Computed values

Task: estimate the HSE result for LiAsSe2 (Cc).
Answer: calculated least direct gap 1.06 eV
Measurements on LiAsSe2 (Cc) find a band gap of 1.06 eV (powder).

Q: What does HSE give for Rb₂NaScSb₂ (P4̄m2, tetragonal)?
A: The calculated least direct gap is 2.06 eV.

Task: estimate the HSE result for RbSrLaI₆ (P312, trigonal).
Answer: calculated least direct gap 4.38 eV

Task: estimate the HSE result for delafossite AgLuO2 (R-3m).
Answer: calculated least direct gap 4.37 eV and density 8.26 g/cm³

Task: estimate the HSE result for Rb₂AsTe₃ (P1̄, triclinic).
Answer: calculated least direct gap 1.39 eV

Task: estimate the r2SCAN+U+rVV10 result for perovskite YMnO₃.
Answer: calculated least direct gap 0.48 eV
When YMnO3 (P63cm) is measured, the optical gap is 1.35 eV (powder, absorption edge).

Q: What does HSE give for Ca₄MgO₅ (R3̄m, rhombohedral)?
A: The calculated least direct gap is 5.99 eV.

Task: estimate the HSE result for ScGaAl₂O₆ (R3, rhombohedral).
Answer: calculated least direct gap 6.57 eV

Q: What does HSE give for BaPa₂O₆ (P4/mmm, tetragonal)?
A: The calculated least direct gap is 4.92 eV.

Task: estimate the HSEsol result for NaMgGaP₂ (P3m1, trigonal).
Answer: calculated least direct gap 1.12 eV, density 2.92 g/cm³ and energy above competing phases 63 meV/atom

Q: What does HSE give for TlCdI₃ (Pnma, orthorhombic)?
A: The calculated least direct gap is 2.92 eV.

Q: What does r²SCAN give for CaCO₃ (Pnma, orthorhombic)?
A: The calculated least direct gap is 5.53 eV.

Task: estimate the HSE result for K₂PtS₂ (Immm, orthorhombic).
Answer: calculated least direct gap 3.06 eV, density 4.59 g/cm³ and energy above competing phases -97 meV/atom

Task: estimate the GGA-PBE result for KNiCrF₆ (P4₂/mmc, tetragonal).
Answer: calculated least direct gap 1.49 eV

Task: estimate the r²SCAN result for CsHP₂O₆ (C2, monoclinic).
Answer: calculated least direct gap 6.48 eV

Q: What does HSE give for BaZr(BO3)2 (P21/m)?
A: The calculated least direct gap is 5.10 eV.

Q: What does HSE give for LuSn2NbO6 (R3m)?
A: The calculated least direct gap is 3.57 eV.

Q: What does HSE give for zinc-blende GaAs (F-43m)?
A: The calculated least direct gap is 1.36 eV.
Experiment gives it a band gap of 1.42 eV (zincblende, 300 K, spectroscopic ellipsometry).

Q: What does HSE give for ilmenite-type LiTaO₃?
A: The calculated least direct gap is 6.14 eV.
As measured, LiTaO3 (R3c) has a smallest direct gap of 4.9 eV (298 K).

Q: What does r²SCAN give for Ba2Ca2Mn3O9 (Imm2)?
A: The calculated least direct gap is 1.27 eV.

Task: estimate the r²SCAN result for KRuO₃ (Cmcm, orthorhombic).
Answer: calculated least direct gap 0.68 eV

Task: estimate the HSEsol result for Ba₂Al₆Se₁₁ (P1, triclinic).
Answer: calculated least direct gap 3.19 eV, density 4.33 g/cm³ and energy above competing phases 54 meV/atom

Task: estimate the r2SCAN+D4 result for SiH₄F₂·H₂O (P2₁, monoclinic).
Answer: calculated least direct gap 6.44 eV

Q: What does HSEsol give for InAl₂AsP₂ (Cmc2₁, orthorhombic)?
A: The calculated least direct gap is 2.40 eV, the density is 3.77 g/cm³ and the energy above competing phases is 28 meV/atom.